DFT results

Ca₃CrN₃(001) surface (space group Cmcm, #63), film 7.5 angstroms in thickness; r2SCAN+rVV10 (remark: doubtful: the cells may be in different spin or electronic states, so their differences needn't come from the stated change); magnetization M: 0.05 μB/atom
Y2RuFe3 (space group P63/mmc), (10-10) surface, 8.7 Å film; DFT (r2SCAN); magnetization M: 1.27 μB/atom
MgCd₂S₃, thin (101̄0)-oriented layer, slab thickness ca. 10 Å, Miller indices {211} in the underlying cubic lattice, Mn substitution at the outermost Cd positions; hybrid DFT (HSE06); magnetization M: 0.56 μB/atom
Rh6CoPt2, (100) film, about 11 Å thick (on the ordered crystal's own axes), with Ru for the outermost Rh; hybrid DFT (HSE06); magnetization M: 1.00 μB/atom
Zr8CrFe2Pt (space group C222); DFT (PBEsol); magnetization M: 0.04 μB/atom
Mn₂Ga₅ (space group P4/mbm, #127); HISS; magnetization M: 1.04 μB/atom [observed: saturation moment per atom = 0.3871 μB (magnetisation measurement)]
Heusler FeCo₂Si; DFT (PBEsol); magnetization M: 1.30 μB/atom [observed: saturation moment per atom = 1.477 μB (L2_1, 10.2 K)]
Co₃AgCu₃ (space group Cm, #8); DFT (LDA); magnetization M: 0.66 μB/atom
Cs₂IrCl₄Br₂(100) surface (space group I4/mmm, #139), film 14.8 angstroms in thickness; DFT (LDA); magnetization M: 0.11 μB/atom
Co₂NiCu(100) surface (space group I4̄m2, #119), film 7.0 angstroms in thickness; hybrid DFT (HSE06); magnetization M: 1.15 μB/atom
CsUAgSe₃(110) surface (space group Cmcm, #63), film 4.0 angstroms in thickness; DFT (PBEsol); magnetization M: 0.33 μB/atom
IrRhCoNi (space group R3m), (11-20) surface, 7.9 Å film; DFT (r2SCAN); magnetization M: 0.94 μB/atom
CoNi4 (space group I4/m), (001) surface, 5.2 Å film; hybrid DFT (HSE06) (remark: doubtful: the cells may be in different spin or electronic states, so their differences needn't come from the stated change); magnetization M: 1.15 μB/atom
RhPt2Zn (space group I4/mmm), (100) surface, 5.8 Å film; WC; magnetization M: 0.00 μB/atom
CoNi4Cu3 (space group P1); hybrid DFT (HSE06); magnetization M: 0.67 μB/atom
CeAgAs₂ (space group P4/nmm, #129); DFT (PBEsol); magnetization M: 0.07 μB/atom [observed: CeAgAs2 (orthorhombic ordered variant of HfCuSi2 type, Pbcm): saturation moment per atom = 0.3 μB (single crystal, in a saturating field, 2 K, isothermal magnetisation)]
CoPt₂Cu(110) surface (space group P4/mmm, #123), film 3.8 angstroms in thickness; DFT (PBEsol); magnetization M: 0.71 μB/atom
Co₂Pt₃(110) surface (space group I4/mmm, #139), film 3.8 angstroms in thickness; hybrid DFT (HSE06); magnetization M: 1.21 μB/atom
Mn₅BeTe₆ (space group Cm, #8); DFT (LDA) (remark: not the ground state); magnetization M: 2.05 μB/atom
Fe₃Ir₈, thin (100)-oriented layer, slab thickness ca. 8 Å, Miller indices {510} in the underlying cubic lattice, Pt substitution at the outermost Ir positions; DFT (PBEsol); magnetization M: 0.72 μB/atom
CrAl₄(100) surface (space group I4/m, #87), film 9.7 angstroms in thickness; r2SCAN+SOC (remark: doubtful); magnetization M: 0.24 μB/atom
Sr₂FeAuO₆(112̄0) surface (space group R3̄, #148), film 8.4 angstroms in thickness; HSEsol (remark: not the ground state); magnetization M: 0.30 μB/atom
FeB (space group Cmcm); DFT (r2SCAN); magnetization M: 0.96 μB/atom [observed: FeB (FeB type, Pnma): saturation moment per atom = 0.56 μB (bulk magnetic measurements)]
Ti₃Co₂Cu, thin (110)-oriented layer, ≈8 Å thick, Co → Ir substitution at the outermost Co sites; hybrid DFT (HSE06); magnetization M: 0.14 μB/atom
DyIr₂Si₂ (space group I4/mmm, #139); hybrid DFT (HSE06); magnetization M: 1.01 μB/atom
CoCuSn₂(101̄0) surface (space group P3̄m1, #164), film 3.4 angstroms in thickness; DFT (PBEsol); magnetization M: 0.17 μB/atom
TiMnRh₂ (space group P4/mmm, #123); DFT (LDA); magnetization M: 1.19 μB/atom
PrCd₂ (space group P6/mmm, #191); hybrid DFT (HSE06); magnetization M: 0.96 μB/atom
Fe (space group P6/mmm); SCAN+rVV10; magnetization M: 2.29 μB/atom [observed: Fe (bcc, Im-3m): saturation moment per atom = 2.2 μB (0 K)]
tetragonal double perovskite Ba₂HoTaO₆; hybrid DFT (HSE06); magnetization M: 0.40 μB/atom
MnIr₃ (space group Pm3̄m, #221); BEEF-vdW; magnetization M: 0.55 μB/atom
Hf₆Fe₂CoN₆ (space group Fmmm, #69); DFT (r2SCAN); magnetization M: 0.20 μB/atom